Calculated properties

1. Ga<sub>3</sub>RuZr<sub>2</sub> (P6<sub>3</sub>/mmc), (10-10) slab: r2SCAN meta-GGA surface energy 1.55 J/m2
2. Zn<sub>3</sub>Sr<sub>2</sub>O<sub>5</sub> (Immm), (105) slab: r2SCAN meta-GGA surface energy 0.86 J/m2
3. Zr<sub>3</sub>Mg<sub>4</sub> (I4/mmm), (001) slab: r2SCAN meta-GGA surface energy 0.82 J/m2
4. Ruddlesden-Popper Ba2SnO4 (I4/mmm), temperature: 300, mass of: Ba, mass: 87.6: Boltzmann equation in r²SCAN, with Ba's mass set to 87.6 share of the lattice thermal conductivity that is tunnelling between modes at 300 K by the Boltzmann equation in r2SCAN, with one element's mass changed 3.25 %, share of the heat-carrying phonons' scattering that is by four-phonon collisions at 300 K by the Boltzmann equation in r2SCAN, with one element's mass changed 8.9 %, free path beyond which half of the heat is carried at 300 K by the Boltzmann equation in r2SCAN, with one element's mass changed 39.1 nm, lattice thermal conductivity along a at 300 K by the Boltzmann equation in r2SCAN, with one element's mass changed 7.47 W/(m K), lattice thermal conductivity along b at 300 K by the Boltzmann equation in r2SCAN, with one element's mass changed 7.47 W/(m K), lattice thermal conductivity along c at 300 K by the Boltzmann equation in r2SCAN, with one element's mass changed 5.36 W/(m K)
5. Ba<sub>2</sub>H<sub>2</sub>O (Ibam): HSEsol electronic permittivity 3.26, lowest optical vibration at Γ 70 cm⁻¹, highest vibration at Γ, with the longitudinal shift 916 cm⁻¹
6. TaCu<sub>3</sub>TeSe<sub>2</sub>S (Cm): r²SCAN+rVV10 density 6.36 g/cm³, energy above competing phases 13 meV/atom, cohesive energy 4.50 eV/atom
7. Y2Bi2O (C2/m): r2SCAN meta-GGA ratio of the second-greatest to the greatest of the three principal plasma energies 0.90, share of sunlight that a flat surface absorbs 58 %, transmittance of daylight through a film 200 nm thick 0.00 %, plasmonic quality −ε1/ε2 at 555 nm 0.00, reflectance at 555 nm 41 %, contrast of the reflectance between polarisations at 555 nm 21 points
8. ZnSe (zinc selenide): HSE06, on the structure from r²SCAN+rVV10, of the electrons alone, at long wavelengths refractive index in HSE06 2.454, birefringence in HSE06 0.000 [measured: refractive index = 2.6 (cubic, single crystal, at 633 nm)]
9. Hf<sub>3</sub>Se<sub>2</sub> (I4/mmm): r²SCAN+rVV10, from the Fermi surface mean plasma frequency 3.60 eV
10. rutile palladium dioxide: Meep, on r²SCAN contrast of the mask's dense lines 93.1 %, mask's difference in best focus between two pitches 16.9 nm
11. BiZn2VO6 (P-1): DD-RSH-CAM with spin-orbit coupling calculated band gap 4.98 eV [measured: band gap = 2.4 eV (powder, diffuse reflectance)]
12. LiI (P63mc): r²SCAN+rVV10 density 3.46 g/cm³, energy above competing phases -937 meV/atom, cohesive energy 2.90 eV/atom [measured: LiI (Fm-3m): density = 4.061 g/cm³ (single crystal, 298 K), cohesive energy = 529 kJ/mol, or 2.74 eV per atom (heats of formation)]